Computed values

With HSE06+D3, we obtain for monoclinic C5FeO5 in C2/c (at 4 GPa) a calculated smallest valence-to-conduction band gap at the same k-point of 4.764 eV.
With r2SCAN+D3(BJ), we obtain for rhombohedral CsO3I in R3m a calculated smallest valence-to-conduction band gap at the same k-point of 3.422 eV. In experiments on CsO3I (R3m), the band gap is 4.2 eV (powder).
Calculations on C36H32O4 in P-1 (at 3 GPa) with HSE06+D3(BJ) yield a calculated smallest valence-to-conduction band gap at the same k-point of 4.126 eV.
With BEEF-vdW, we obtain for orthorhombic PbCd2SSe2 in Imm2 a calculated smallest valence-to-conduction band gap at the same k-point of 1.137 eV.